{"compound": "aluminium trifluoride", "space_group": "Pm-3m", "system": "-1% (001) biaxial strain", "method": "r²SCAN", "atomic volume [A^3/atom]": 11.4, "experiment": "unstrained AlF3 (R-3c): volume 10.92 Å³/atom (diffraction)"}
{"compound": "LiZn3B", "space_group": "P6/mmm", "system": "at 3 GPa", "method": "GGA-PBE", "atomic volume [A^3/atom]": 13.3}
{"compound": "AlB5N3P3", "space_group": "Cm", "system": "-0.8% (001) biaxial strain", "method": "PET-OMAD-S+D3(BJ) (machine-learned potential)", "atomic volume [A^3/atom]": 11.5}
{"compound": "ZnIn2Ge", "space_group": "Cmcm", "method": "SevenNet-0 (machine-learned potential)", "remark": "doubtful: it relaxed to a cell whose proportions differ from the given one's by over 8%", "atomic volume [A^3/atom]": 23.6}
{"compound": "SnTa3", "space_group": "Pm-3m", "method": "WC", "atomic volume [A^3/atom]": 18.3, "experiment": "SnTa3 (Pm-3n): volume 18.36 Å³/atom (diffraction)"}
{"compound": "tantalum digermanide", "space_group": "I4/mmm", "system": "[100] axis strained uniaxially by +2%", "method": "rev-vdW-DF2", "atomic volume [A^3/atom]": 16.8, "experiment": "unstrained TaGe2 (P6222): volume 15.79 Å³/atom (diffraction)"}
{"compound": "Eu3FeO", "space_group": "Pm-3m", "system": "-2% biaxial strain in the (110) plane", "method": "GGA-PBE", "atomic volume [A^3/atom]": 23.7}
{"compound": "V2CO", "space_group": "R-3m", "system": "+1% (0001) biaxial strain", "method": "GGA-PBE", "atomic volume [A^3/atom]": 9.5}
{"compound": "GeSb4Se4", "space_group": "P-3m1", "method": "r2SCAN+rVV10", "atomic volume [A^3/atom]": 27.2}
{"compound": "GaBiO4", "space_group": "P3121", "system": "-1.5% biaxial strain in the (0001) plane", "method": "GGA-PBE", "atomic volume [A^3/atom]": 16.6}
{"compound": "NbO2", "space_group": "I41/amd", "system": "-0.5% biaxial strain in the (001) plane", "method": "PBE+D3(BJ)-ATM", "atomic volume [A^3/atom]": 11.7, "experiment": "unstrained NbO2 (I41/a): volume 11.69 Å³/atom (diffraction)"}
{"compound": "CoMnTe2S2", "space_group": "Pm", "system": "+2.4% (001) biaxial strain", "method": "PET-OMat-S (machine-learned potential)", "atomic volume [A^3/atom]": 18.5}